Calculated properties

FeScF6 (R-3) (transition: Néel) was studied in r2SCAN+U fit to orders, Monte Carlo, where its Néel temperature T_N from a fit to the energies of magnetic orderings equals 6 K.

Within r²SCAN, Na4RhO4 (I4/m) is found to have an enthalpy of formation of -1.37 eV atom⁻¹.

Within GGA-PBE, Be(H2PO2)(OH) (I212121) is found to have a mean atomic volume of 14.5 Å3/atom.

Within HSE, S8O (P-1) is found to have a theoretical minimum direct band gap of 3.01 eV.

MnTi3N4 (P4/mmm) was studied in r²SCAN, where its theoretical bandgap energy equals 0.00 eV.

Within r2SCAN+U, with Eu²⁺ and U = 5 eV, Eu2AtF3 (P-3m1) is found to have a r2SCAN+U energy of the lowest unoccupied 4f state of 11.5 eV and a r2SCAN+U energy of the highest occupied 4f state of 0.7 eV.

NbVCo4Zn2 (P4/mmm) was studied in r²SCAN, where its magnetic moment per atom equals 0.00 μB/atom.

Rb2K2PtH4 (I4/mmm) was studied in r2SCAN+rVV10, where its mean atomic volume equals 22.6 Å3/atom.

GeMo2Si3N8 (P3m1) (start: r²SCAN) was studied in GW (G0W0@r2SCAN), where its theoretical bandgap energy equals 1.83 eV.

Within r²SCAN, Nb2O3 (R-3) is found to have a mass density of 5.69 g/cc and a cohesive energy (E_coh) of 6.86 eV atom⁻¹.

Within GGA-PBE, Mn2CrSi (Fm-3m) is found to have a bulk modulus K of 265 GPa.

Within r²SCAN, orthorhombic BaPbO3 is found to have a bulk modulus K of 117 GPa.

SrCaMnSb2 (Pna21) was studied in r²SCAN, where its energy of the lowest non-ferromagnetic order relative to the ferromagnetic state equals -95 meV per magnetic atom.

Within GGA-PBE, PaURu2 (F-43m) is found to have an enthalpy of formation of -0.22 eV atom⁻¹.

SrCoRhSi2 (P4/nmm) was studied in r²SCAN, where its mean atomic volume equals 17.4 Å3/atom.

Within r2SCAN+rVV10, Cs2CrI4 (P4/mmm) is found to have a mass density of 3.89 g/cc, a formation energy ΔE_cp relative to the most competing phases of 57 meV/atom and a cohesive energy (E_coh) of 2.83 eV atom⁻¹.

Ti2Nb4C (C2/m) was studied in r2SCAN+rVV10, where its mean atomic volume equals 15.8 Å3/atom.

Within r²SCAN, Na4Sr5Mn2Te9 (I4/mmm) is found to have a theoretical minimum direct band gap of 2.31 eV.

Within r2SCAN+U, VO (P-3m1) is found to have a magnetic moment per atom of 0.00 μB/atom.

stannite Cu2FeSnS4 was studied in GGA-PBE, where its enthalpy of formation equals -0.35 eV atom⁻¹. When it is measured, the formation enthalpy is -417.3 kJ/mol, or -0.5406 eV/atom (298.15 K, calorimetry of reaction from binary sulfides).

LiGdPdGe (F-43m) was studied in GGA-PBE, where its enthalpy of formation equals -0.70 eV atom⁻¹.

Within RPBE, Pa2Ru2Sn (P4/mbm) (compare: mixture) is found to have a volume V from the Hammer–Hansen–Nørskov functional (RPBE) of 21.24 Å3/atom and a RPBE formation energy of -0.585 eV atom⁻¹.

Ca4VO5 (R-3m) (double counting: following, kelvin: 600) was studied in PBEsol+DMFT at 600 K, paramagnetic, where its E_g (DMFT, paramagnetic) equals 2.7 eV, its largest dynamically screened local magnetic moment along a single axis in the paramagnetic phase (DMFT) equals 2.9 Bohr magnetons and its maximum instantaneous local moment along a single axis (DMFT) equals 2.96 Bohr magnetons.

LiAsSe2 (Pnma) was studied in r²SCAN, where its mean atomic volume equals 23.7 Å3/atom. Experiment gives LiAsSe2 (Cc) a volume of 21.74 Å³/atom (100 K, diffraction).